DFT results

compound & symmetry & case & theory & remark & result & expt. \\
\hline
Al3N2P & I-4m2, tetragonal & - & PET-MAD-S 1.6 (machine-learned potential) & without LO-TO splitting & highest zone-center phonon frequency 674 cm-1 & - \\
LiLaS2 & P-3m1, trigonal & - & PBEsol & - & bulk modulus 38 GPa & - \\
PbAt2 & P6_3mc, hexagonal & +2.4% uniaxial strain along [11-20] & r2SCAN+rVV10 & without LO-TO splitting & highest zone-center phonon frequency 109 cm-1 & - \\
anticotunnite lithium sulfide & - & -0.5% biaxial strain in the (100) plane & PBEsol & - & energy relative to the unstrained cell 0.235 meV/atom; mean in-plane stress, positive in tension -0.541 GPa & - \\
AuGa2AlSb4 & C2/m & - & vdW-DF-C09 & - & volume 24 Å³/atom & - \\
Na2PbCdCl6 & R3, rhombohedral & +1.5% uniaxial strain along [1-100] & G0W0+BSE & - & binding energy of the lowest direct exciton 0.787 eV; energy of the lowest bright exciton 5.350 eV; refractive index at 589 nm with excitons 1.908 & - \\
Ag2PtCuAl2 & C2 & on the lattice of Ir2PtCuAl2 & SOGGA11 & - & density of states within about 0.2 eV of the Fermi level 0.270 states/eV per atom & - \\
BeZnTe2 & Pmn2_1, orthorhombic & -1.2% uniaxial strain along [001] & r2SCAN0 & - & theoretical smallest direct gap 3.486 eV & - \\
Zn4SeTe3 & Cmmm & - & PBEsol & - & elastic Debye temperature 225.4 K & - \\
Pb2SnSSe2 & P-3m1, trigonal & -2% biaxial strain in the (10-10) plane & BEEF-vdW & doubtful: so small a gap may close between the k-points & theoretical band gap 0.0 eV & - \\
hcp Ru & P63/mmc & - & PBEsol & without LO-TO splitting & highest zone-center phonon frequency 266 cm-1 & - \\
hafnium triselenide & P2_1/m, monoclinic & - & optB88-vdW & - & volume 24 Å³/atom & - \\
BaSrPd2Ga2 & P-3m1, trigonal & - & PBEsol & - & lowest optical phonon at the zone centre (negative if imaginary) 59.10 cm⁻¹; resistivity from phonons at 300 K (in the basal plane) 21.74 μΩ cm; resistivity from phonons at 300 K (along c) 60.64 μΩ cm; electron-phonon coupling constant λ 0.464; electrons' mean free path at 300 K 6.310 nm & - \\
TaAlW2 & Fm-3m, cubic & - & RPA@r2SCAN & - & formation energy 0.1 eV/atom & - \\
Pd3In & Pm-3m, cubic & - & r2SCAN & - & density of states within about 0.2 eV of the Fermi level 0.756 states/eV per atom; mean Fermi velocity 3.696 10⁵ m/s; shear modulus (Hill average) 43.23 GPa; Young's modulus (Hill average) 119.1 GPa; elastic constant C11 189.8 GPa; elastic constant C12 147.4 GPa & - \\
Sn4RuP4 & P1, triclinic & - & PBEsol & - & mean electron effective mass 0.22 m_e & - \\
Hf3NbC2N2 & P-6m2, hexagonal & - & r2SCAN+rVV10 & - & volume 12 Å³/atom & - \\
SrAl2 & I4_1/amd, tetragonal & - & BLYP & - & volume 29 Å³/atom & - \\
Ta2ZrC2Si & I4mm & - & r2SCAN+SOC & - & formation energy -0.4 eV/atom & - \\
calcium peroxide & Immm, orthorhombic & at 5 GPa & PBEsol & - & volume 12 Å³/atom & - \\
Tl2InH3F6 & C2/m, monoclinic & - & N12 & doubtful: it includes the strain energy of another functional's geometry & formation energy -1.7 eV/atom & - \\
scandium monotelluride & P6_3/mmc, hexagonal & - & LDA & - & density of states within about 0.2 eV of the Fermi level 0.524 states/eV per atom & - \\
HfFe5 & F-43m & - & PBEsol+SOC & - & density of states within about 0.2 eV of the Fermi level 0.754 states/eV per atom; largest spin moment on one atom 2.850 μB; largest orbital moment on one atom, in size 0.063 μB & - \\
HfPdGa & P-6m2, hexagonal & - & PBEsol & - & volume 17 Å³/atom & HfPdGa (P-62c): volume = 16.99 Å³/atom (293 K, diffraction) \\